Within DFT-r2SCAN, ZnPb2Se3 in P-3m1 (remark: without LO-TO splitting) is found to have a highest optical phonon frequency at Γ of 163 1/cm.

Within HISS, KLiO in F-43m (at the lattice parameters of LiAgO) is found to have a theoretical energy gap of 5.69 eV.

KAsF<sub>4</sub> in C2 ((001)-plane biaxial strain: -0.75%) was studied in DFT-PBEsol, where its low-frequency dielectric constant equals 7.2.

chalcopyrite ZnGeAs2 in I-42d was studied in DFT-r2SCAN, where its a equals 5.673 Å, its c equals 11.20 Å, its mass density equals 5.304 g/cm³, its avg. NN distance r<sub>NN</sub> equals 2.444 Å and its shortest interatomic distance involving Zn equals 2.449 Å. In experiments on it, a = 5.672, c = 11.153 Å (chalcopyrite, 298 K) and the density is 5.32 g/cm³ (chalcopyrite).

Within GFN1-xTB (tight binding), Pb<sub>3</sub>CdTe<sub>4</sub> in Cmmm is found to have a shear modulus (VRH average) of 34.80 GPa, an aggregate Young's modulus Y (VRH) of 90.89 GPa, a VRH Poisson's ratio of 0.306, a v<sub>L</sub> (polycrystal) of 3.788 km s⁻¹, a speed of sound (shear waves, polycrystal) of 2.003 km s⁻¹ and a Θ<sub>D</sub> (elastic) of 215.1 K.

Within AM05, AgYZn<sub>4</sub> in P6/mmm is found to have a theoretical energy gap of 0.00 eV.

Within DFT-HSE06, barium titanate (BaTiO<sub>3</sub>) in R-3 (at the lattice parameters of BaZrO<sub>3</sub>) is found to have a theoretical energy gap of 5.02 eV. In experiments on BaTiO3 (perovskite), the band gap is 3.2 eV (approximate, undoped).

Ba<sub>2</sub>Au in P-3m1 was studied in PET-OMat-S (machine-learned potential), where its formation energy per atom equals -0.52 eV/atom.

GaB3N4 in P-43m was studied in DFT (LDA), where its formation energy per atom equals -0.98 eV/atom.

Within MS1, MgZn<sub>2</sub>O<sub>3</sub> in I-4m2 ((001)-plane biaxial strain: +2%) is found to have a mean atomic volume of 12.1 Å³ per atom.

BaAgAsO<sub>4</sub> in Cmcm was studied in vdW-DF-cx, where its mean atomic volume equals 16.8 Å³ per atom.

ordered In<sub>0.2</sub>Al<sub>0.8</sub>Sb in I-4m2 was studied in TASK, where its theoretical energy gap equals 1.90 eV.

Within DFT-PBEsol, Ru<sub>3</sub>AgNi<sub>2</sub> in P3m1 is found to have a net magnetic moment μ of 0.10 μB per atom.

Mg<sub>2</sub>Ge<sub>2</sub>PBiAs<sub>2</sub> in C2 was studied in LMBJ, where its average electron effective mass equals 0.12 m_e.

Within HISS, ThSi2-type yttrium disilicide is found to have a mean atomic volume of 18.9 Å³ per atom. When YSi2 (P6/mmm) is measured, the volume is 17.53 Å³/atom (diffraction).

Within DFT-PBEsol, SrPt<sub>2</sub>Zn<sub>3</sub> in P6/mmm is found to have a near-Fermi-level density of states (DOS, window half-width ≈ 0.2 eV) of 0.352 states/eV per atom, a shear modulus (VRH average) of 44.83 GPa, an aggregate Young's modulus Y (VRH) of 118.1 GPa, a c<sub>11</sub> of 144.9 GPa, a c<sub>12</sub> of 62.96 GPa and a c<sub>13</sub> of 91.01 GPa.